Simulation summary

[PET-MAD-S 1.6 (machine-learned potential)] B3N2As (I-4m2): cell volume per atom = 8.0 Å3/atom
[PBEsol] Cr3Si-type Nb3Rh: density ρ = 9.510 g/cm3, mean nearest-neighbour (NN) spacing = 2.629 Å, length of lattice vector a = 5.108 Å, ⟨d⟩ from the Rh site to its 12 NNs = 2.855 Å [expt.: a = 5.115 Å (A15, quenched from 1000 C, X-ray diffraction)]
[PBE] zincblende zinc(II) sulfide, uniaxial strain ∥ [111]: +1.5%, transverse dimensions constant: elastic strain energy = 1.749 meV atom⁻¹, uniaxial stress (tension positive) = 1.897 GPa
[PBEsol] ordered Na1.5Li0.5O (Pn-3m): density ρ = 2.328 g/cm3, mean nearest-neighbour (NN) spacing = 2.321 Å, length of lattice vector a = 5.360 Å, average distance d_avg from Li to the 4 nearest atoms = 2.321 Å, average distance d_avg from Na to the 4 nearest atoms = 2.321 Å
[r2SCAN] hafnium titanium carbide (HfTi2C3) (P-3m1): ρab (phonon-limited, 300 K) = 13.86 micro-ohm cm, phonon-limited electrical resistivity ρc at 300 K = 12.69 micro-ohm cm, electron-phonon coupling constant λ = 0.214, mean free path le of conduction electrons at 300 K = 20.82 nm
[PET-OMAD-S (machine-learned potential)] cubic tantalum(IV) carbide, under 8 GPa: incompressibility = 338 GPa [expt.: TaC (Fm-3m) at ambient pressure: bulk modulus 330 GPa (298 K, isothermal)]
[SCAN] defect chalcopyrite cadmium gallium telluride: computed VBM–CBM gap = 1.37 eV
[PBEsol] CdBeSSe (P3m1): electron band mass = 0.18 m₀
[MACE-MPA-0 (machine-learned potential)] IrO2 (P42/mnm), -2.4% biaxial strain in the (001) plane: cell volume per atom = 10.8 Å3/atom [expt.: unstrained IrO2 (P42/mnm): volume 10.68 Å³/atom (diffraction)]
[PBEsol] ZrSiC2 (P6_3mc) (remark: without LO-TO splitting): highest optical phonon frequency at Γ = 799 cm⁻¹
[PBEsol+D3] antiperovskite potassium auride oxide, under biaxial strain of -0.5% in the (001) plane (remark: doubtful): electron band mass = 0.30 m₀
[PBEsol] ordered Ca0.25Ba0.75 (Pm-3m): cell volume per atom = 54.2 Å3/atom
[LDA] yttrium scandium gallium nitride (YScGa2N4) (P4mm), at the lattice parameters of YScIn2N4 (remark: doubtful): electron band mass = 0.14 m₀
[HSE06@PBE] aluminum orthophosphate (I-4), under 8 GPa: computed smallest direct gap = 8.523 eV
[revPBE] ZnTe (F-43m): computed smallest direct gap = 1.036 eV [expt.: band gap 2.26 eV (cubic, 300 K)]
[AM05+U] zinc-blende CdSe (F-43m): directional harmonic mean hole mass ⟨1/mh*⟩⁻¹ = 0.150 m₀ [expt.: CdSe (P63mc): hole mass 0.6 m_e]
[PBEsol] AlBN2 (P-4m2): cell volume per atom = 8.1 Å3/atom
[LDA] ordered In0.5Al0.5Sb (P-4m2): cell volume per atom = 30.6 Å3/atom
[GW (G₀W₀@PBE)] rock-salt CaSe (Fm-3m), +2.25% uniaxial strain along [001]: computed smallest direct gap = 4.625 eV [expt.: unstrained CaSe (Fm-3m): smallest direct gap 4.9 eV (at an unstated temperature)]
[PBEsol] marcasite-type ruthenium diarsenide (Pnnm), biaxially strained by -2.25% in the (100) plane, cell otherwise fixed: mean nearest-neighbour (NN) spacing = 2.391 Å, minimum first-shell distance around Ru = 2.391 Å, first-shell Ru bond distance (max.) = 2.443 Å
[r2SCAN+SOC] tantalum molybdenum nitride (TaMoN2) (Pmm2): formation energy per atom = -0.87 eV atom⁻¹
[revPBE] TiSiC2 (P3m1) (remark: doubtful): electron band mass = 0.30 m₀
[PBE0@PBE] sinoite (disilicon dinitride oxide), uniaxial strain ∥ [010]: +3%, transverse dimensions constant: computed VBM–CBM gap = 7.08 eV
[LDA] cubic Laves phase NaAu2 (remark: without LO-TO splitting): highest optical phonon frequency at Γ = 226 cm⁻¹